Simulation summary

When the MgCd3SSe3 (11-20) surface (R3m) (8.5 Å film) is calculated with RPBE (remark: doubtful: it includes the strain energy of another functional's geometry), the surface energy is 0.26 J/m2.
When the (11-20) surface of Cd2NF (R-3m) (5.2 Å film) is calculated with DFT (PBEsol), the surface energy is 1.07 J/m2.
We ran rSCAN on CoNi3Si8 (C2/m) and found that its density of states within about 0.4 eV of the Fermi level is 0.183 states/eV per atom.
We ran rev-vdW-DF2 on a sheet of CrSiTe3 (R-3) (2 layers) and found that its mean distance to the nearest neighbour is 2.538 Å, its height between the outermost atoms is 10.29 Å and its mean spacing of the layers is 6.845 Å.
We ran HSE06@PBE on the RbLiS (100) surface (P4/nmm) (13.1 Å film) and found that its calculated smallest direct gap is 3.277 eV.
We ran SevenNet-l3i5 (machine-learned potential) on the Nb2W2Mo (100) surface (C2/m) (6.5 Å film) and found that its surface energy is 2.78 J/m2.
We ran DFT (r2SCAN) on the WZ aluminum arsenide (10-10) surface (10.4 Å film) and found that its electron affinity is 3.68 eV. In the lab, AlAs (F-43m) shows an electron affinity of 3.5 eV (approximate value).
We ran DFT (r2SCAN) on a neutral B vacancy in AlB2-type VB2 (P6/mmm) (24-atom cell, B-rich) and found that its defect formation energy is 0.88 eV.
When Al2PSb (R3m) is calculated with DFT (PBE), the energy of formation is -0.31 eV/atom.
We ran DFT (PBEsol) on the (110) surface of L10 NiPt (P4/mmm) (7.6 Å film) and found that its mean distance to the nearest neighbour is 2.555 Å, its distance between the film's outermost nuclei is 5.630 Å and its shortest distance between two atoms is 2.540 Å.
When a neutral Ti interstitial in Ti5Ge3 (P63/mcm) (32-atom cell, Ti-rich) is calculated with PET-MAD-S 1.6 (machine-learned potential), the defect formation energy is 2.46 eV.
We ran PET-OMat-S (machine-learned potential) on Ga3AlP3Sb (Pmm2) and found that its volume is 22.9 Å³/atom.
We ran DFT (PBEsol) on Li2Sc2TeSe3 (R3m) and found that its energy of formation is -1.20 eV/atom.
We ran DFT (PBE) on the (001) surface plane of bismuth disulfide (BiS2) (C2/m) (22.0 Å film) and found that its calculated band gap is 1.18 eV. In the lab, bulk BiS2 (C2/m) shows an optical gap of 1.1 eV (at an unstated temperature, by UV-Vis-NIR spectroscopy).
We ran RPBE on the SnSi3 (100) surface (Pmma) (5.9 Å film, hydrogen-capped) and found that its calculated band gap is 1.33 eV.
When a neutral S-on-Mo antisite in a sheet of MoS2 (under -2.4% of biaxial strain in its plane, 36-atom cell) is calculated with RPBE, the ionization energy is 5.26 eV.
When the (010) surface of MgLa2TiO6 (P21/c) (5.6 Å film) is calculated with MACE-MPA-0 (machine-learned potential), the surface energy is 0.97 J/m2.
When an O-for-Cl substitution in Ca3AsCl3 (Pm-3m) (1 in 12) is calculated with MACE-MPA-0 (machine-learned potential), the substitution energy is -0.26 eV.
We ran HSE06@PBE on the KSbSe2 (001) surface (P2/c) (6.3 Å film) and found that its electron affinity is 3.61 eV.
We ran PET-OMat-S (machine-learned potential) on the (100) surface of MnFe6 (C2/m) (4.4 Å film) and found that its surface energy is 2.78 J/m2.
We ran PBE+D3(BJ) on antimony trisulfide (Sb2S3) (C2/m) and found that its lattice constant a is 14.01 Å, its lattice constant b is 3.796 Å, its lattice constant c is 9.002 Å, its density is 4.734 g/cm³, its mean distance to the nearest neighbour is 2.514 Å and its β of the conventional cell is 95.64 °. When Sb2S3 (orthorhombic, Pnma) is measured, the density is 4.61 g/cm³ (single crystal, 293 K).
When lithium zinc antimonide (LiZnSb) (P6_3mc) is calculated with HSE06@PBE, the calculated band gap is 0.99 eV.
We ran revPBE on a W-for-Mo substitution (site 1 of 2) in molybdenum mononitride (MoN) (P6_3/mmc) (25% W) and found that its density of states within about 0.4 eV of the Fermi level is 0.386 states/eV per atom.
When a neutral Si vacancy in ZrGe3Si2N8 (R-3m) (28-atom cell, from the pure elements) is calculated with DFT (PBE) (remark: doubtful: it includes the strain energy of another functional's geometry), the defect formation energy is 9.51 eV.
We ran DFT (LDA) on the (111) surface of Cs2TeCl6 (Fm-3m) (5.8 Å film) and found that its surface energy is 0.12 J/m2.
We ran DFT (PBEsol) on the (001) surface of rock-salt TiC (Fm-3m) (6.4 Å film) and found that its work function is 4.54 eV. Experiment gives it a work function of 3.8 eV ((001) face, experiment quoted from Oshima et al.).
When orthorhombic platinum silicide (under -2% of biaxial strain in the (001) plane) is calculated with DFT (LDA), the density of states within about 0.4 eV of the Fermi level is 0.243 states/eV per atom.
When an In-for-Ga substitution in AuGaAl (I-4m2) (under +4.5% of biaxial strain in the (001) plane, 1 in 8) is calculated with DFT (LDA), the density of states within about 0.4 eV of the Fermi level is 0.294 states/eV per atom.
When KNa (Pm-3m) is calculated with DFT (PBEsol) (remark: doubtful: it includes the strain energy of another functional's geometry), the energy of mixing from Na and K in the Im-3m structure is 18.20 meV/atom.
We ran DFT (PBEsol) on the BaCd2CTe (11-20) surface (P3m1) (6.6 Å film) and found that its ionization energy is 4.21 eV.
When HfSTe (C2/m) is calculated with PBE+D3(BJ), the volume is 25.7 Å³/atom.
We ran HSE06@PBE on the (001) surface plane of altaite (lead telluride) (16.1 Å film) and found that its electron affinity is 3.58 eV. Experiment gives PbTe (Fm-3m) an electron affinity of 4.7 eV.